{"compound": "Ba2LiCu intermetallic", "space_group": "No. 123", "method": "DFT (PBEsol)", "volume [Å³ per atom]": 34}
{"compound": "ScSb (scandium antimonide)", "space_group": "No. 194", "system": "at 1 GPa", "method": "HSE06 hybrid DFT", "volume [Å³ per atom]": 25, "lab value": "ScSb (Fm-3m) at ambient pressure: volume 24.87 Å³/atom (diffraction)"}
{"compound": "CoNiGe4 (cobalt nickel germanide)", "space_group": "No. 166", "system": "at 2.5 GPa", "method": "DFT-LDA", "volume [Å³ per atom]": 14}
{"compound": "BeO (beryllium oxide)", "space_group": "No. 87", "method": "DFT (PBEsol)", "volume [Å³ per atom]": 8, "lab value": "BeO (P63mc): volume 6.90 Å³/atom (diffraction)"}
{"compound": "Nb7Pt intermetallic", "space_group": "No. 139", "method": "HSE06 hybrid DFT", "volume [Å³ per atom]": 17}
{"compound": "stannite Cu2CdGeTe4", "system": "-1.6% uniaxial strain along [001]", "method": "PET-OMat-S+D3(BJ) (machine-learned potential)", "volume [Å³ per atom]": 28}
{"compound": "ε-Mn4N", "method": "DFT (PBEsol)", "volume [Å³ per atom]": 10, "lab value": "volume 11.57 Å³/atom (diffraction)"}
{"compound": "Ba6ZrSe5O3", "space_group": "No. 42", "method": "r2SCAN meta-GGA", "volume [Å³ per atom]": 30}
{"compound": "Mg2Cu3P (magnesium copper phosphide)", "space_group": "No. 166", "method": "DFT (PBEsol)", "volume [Å³ per atom]": 14}
{"compound": "Ti3Ir2Pt", "space_group": "P4/mmm", "system": "-2.4% biaxial strain in the (001) plane", "method": "DFT-LDA", "volume [Å³ per atom]": 14}
{"compound": "V2CuS4", "space_group": "Imm2", "method": "DFT (PBEsol)", "volume [Å³ per atom]": 17}
{"compound": "TaRu2Al intermetallic", "space_group": "No. 119", "method": "r2SCAN+rVV10", "volume [Å³ per atom]": 15}
{"compound": "Al5N2PAs2", "space_group": "R3m", "system": "at 8 GPa", "method": "N12", "volume [Å³ per atom]": 15}
{"compound": "Cs2Li4BiSb (cesium lithium bismuth antimonide)", "space_group": "No. 25", "method": "DFT (PBEsol)", "volume [Å³ per atom]": 32}
{"compound": "NbRu5", "space_group": "Cmmm", "method": "MACE-MPA-0 (machine-learned potential)", "volume [Å³ per atom]": 15}
{"compound": "ZrAu intermetallic", "space_group": "No. 123", "method": "MACE-MPA-0 (machine-learned potential)", "volume [Å³ per atom]": 20}